First-principles data

Crystal & Symmetry & Case & Theory & Result & observed \\
\hline
Nb$_2$P$_2$SeS & Imm2, No. 44 & - & DFT (PBEsol) & N(E) within ~0.4 eV of E$_F$ 0.500 states/eV per atom; mixing energy relative to NbPSe and NbPS in the Immm structure 15.14 meV/atom & - \\
Mo$_2$WTaN$_4$ & P2/m, No. 10 & neutral vacancy on the Mo sublattice (VMo) (site 1 of 2), 32-atom host supercell & DFT (r2SCAN) & N(E) within ~0.4 eV of E$_F$ 0.372 states/eV per atom & - \\
Al$_8$CuRh$_2$Co & Cmmm, No. 65 & - & SCAN & N(E) within ~0.4 eV of E$_F$ 0.383 states/eV per atom & - \\
manganese ditelluride (MnTe$_2$) & Pa$\bar{3}$, No. 205 & - & revPBE & N(E) within ~0.4 eV of E$_F$ 0.674 states/eV per atom; spin polarization ratio near the Fermi energy -16.00 %; largest local magnetic moment (spin contribution) 3.381 μ_B & ordered moment 4.28 μB (for Mn, 4 K, neutron diffraction) \\